Computed values

Calculations on perovskite YRuO3 with r²SCAN+rVV10 yield a magnetic moment of 0.00 μB/atom.

Calculations on copper titanium sulfide (Cu4TiS4) (I-42m, No. 121) with PBE yield a magnetic moment of 0.00 μB/atom.

With HSE06, we obtain for lithium beryllium chloride (LiBeCl3) (C2, No. 5) a computed least direct gap of 7.68 eV.

With HSEsol, we obtain for chalcopyrite LiGaTe2 a computed least direct gap of 2.64 eV, a density of 4.74 g/cm³ and an energy above competing phases of -41 meV/atom. Experimentally, it has a band gap of 2.41 eV.

Calculations on intermetallic Ba4CaPtCd2 (Fmmm, No. 69) with r²SCAN yield a density of 5.22 g/cm³, an energy above competing phases of 65 meV/atom, a cohesive energy of 2.66 eV/atom and a states at Fermi level of 0.78 per eV per atom.

Calculations on intermetallic NaAuBi (P4/nmm, No. 129) with r²SCAN yield a magnetic moment of 0.00 μB/atom.

Calculations on chalcopyrite AgGaS2 (I-42d, No. 122) with r²SCAN yield a density of 4.66 g/cm³, an energy above competing phases of -71 meV/atom and a cohesive energy of 3.54 eV/atom. In the lab, it shows a density of 4.72 g/cm³ (chalcopyrite, X-ray).

Calculations on titanium hydride (TiH) (R-3m, No. 166) with r²SCAN yield a formation energy of -0.36 eV/atom.